First-principles data

Calculations on Ga₆(BO₃)₅F₃ [P6₃/m, hexagonal] with DFT-r2SCAN yield a basal-plane hole effective mass of 15 m₀ and an effective hole mass along the crystallographic c axis of 4.3 m₀. Calculations on cesium tetrafluoroantimonate(III) [Pbam, orthorhombic] with DFT-r2SCAN yield a volume of 20 Å^3/atom. In experiments on it, the volume is 20.03 Å³/atom (diffraction). With r2SCAN+U, we obtain for Rb₂Np₃RuO₁₂ [P1̄, triclinic] a Ru 4d orbital occupancy per atom of 5.7, a normalized first moment of the occupied Ru 4d projected density of states about the VBM of -3.90 eV, an O 2p orbital occupancy per atom of 4.6 and a normalized first moment of the occupied O 2p projected density of states about the VBM of -3.76 eV. With r2SCAN+rVV10, we obtain for C₁₃H₁₅ClN₂O [P2₁, monoclinic] a C11 of 39.6 GPa, a C12 of 9.2 GPa, a C13 of 5.9 GPa, a C22 of 25.2 GPa, a C23 of 5.2 GPa and a C33 of 24.0 GPa. Calculations on LiTlZnTe₂ [C2/m, monoclinic] with r2SCAN shifted to the HSE06 gap + SOC yield a static index of refraction (electronic only) of 2.98, an ε_∞ of 8.87, a refractive index at 589 nm of 3.70, a static electronic birefringence of 0.260, a 589 nm birefringence of 0.478 and a direct optical absorption onset E_onset at 1 μm⁻¹ of 1.86 eV. Calculations on Ca₃Sn₂N₂ [I4/mmm, tetragonal] with DFT-r2SCAN yield a CIELAB lightness L* of 64, an a* coordinate in CIELAB color space of 7, a CIELAB yellow-blue coordinate b* of -5 and a metric chroma C*_ab of 9. Calculations on VHO [F4̄3m, cubic] with DFT-HSE06 yield a calculated bandgap of 3.2 eV. Calculations on NiVO3 [P-1] with r2SCAN+U yield a first-order pressure coefficient of the electronic gap of -10.3 meV/GPa, a calculated volume deformation potential of the band gap a_V of 2.02 eV, a calculated direct-gap volume deformation potential a_V of 1.87 eV, a d(log moment)/d(log volume) of 0.26 and a bulk modulus of 197 GPa. With DFT-r2SCAN, we obtain for V₂ReRu [P4/mmm, tetragonal] a volume of 14 Å^3/atom. With DFT-r2SCAN, we obtain for Mn₆Zn₂CN [P4/mmm, tetragonal] a Mn 3d orbital occupancy per atom of 5.6, an occupied Mn 3d band center relative to the Fermi level of -3.03 eV, a Zn 3d orbital occupancy per atom of 10, an occupied Zn 3d band center relative to the Fermi level of -7.39 eV, a C 2p orbital occupancy per atom of 3.7 and an occupied C 2p band center relative to the Fermi level of -4.90 eV. Calculations on cesium hexafluoroniobate [R3̄, rhombohedral] with DFT-r2SCAN yield an average Bader charge of Cs of 0.96 e, an average Bader charge of Nb of 3.16 e and an average Bader charge of F of -0.69 e. Calculations on RbAlSi [P4/nmm, tetragonal] with DFT-r2SCAN yield a free-carrier plasma energy without interband screening of 2.11 eV, a lowest principal unscreened plasma frequency of 0.14 eV, a ħω of the lowest plasmon of 0.68 eV, a width of the transparent region above the plasmon frequency of 0.00 eV, a solar absorptance of an opaque sample of 63 % and a T_vis of a 10 nm film of 37 %. Calculations on AgZn₅Al₂ [Pbam, orthorhombic] with DFT-r2SCAN yield a shortest Zn–Al bond length of 2.67 Å, a shortest Ag–Zn bond length of 2.71 Å and a d_NN(Zn–Zn) of 2.71 Å. With DFT-r2SCAN, we obtain for Ag2Zn2Al [C2/c] an imaginary part of the dielectric constant due to interband transitions at 3 eV of 16 and an imaginary part of the dielectric constant due to interband transitions at 5 eV of 2.7. With DFT-r2SCAN, we obtain for CaIr₃Si₂ [Imma, orthorhombic] a Fermi-level density of states g(E_F) in the presence of SOC of 0.33 per eV per atom and a spin-orbit-corrected cohesive energy E_coh of 5.95 eV/atom. Calculations on Cu₂ZnTiS₄ [I4̄2m, tetragonal] with DFT-r2SCAN yield an absolute value of eQV_zz/h at the zinc nucleus of 3.20 MHz, a highest NQR transition frequency for Zn of 0.960 MHz, a titanium electric field gradient (V_zz) of 1.13 ×10²¹ V/m², a Ti quadrupolar asymmetry parameter η_Q of 0.00, an absolute value of eQV_zz/h at the titanium nucleus of 6.74 MHz and a highest NQR transition frequency for Ti of 1.44 MHz.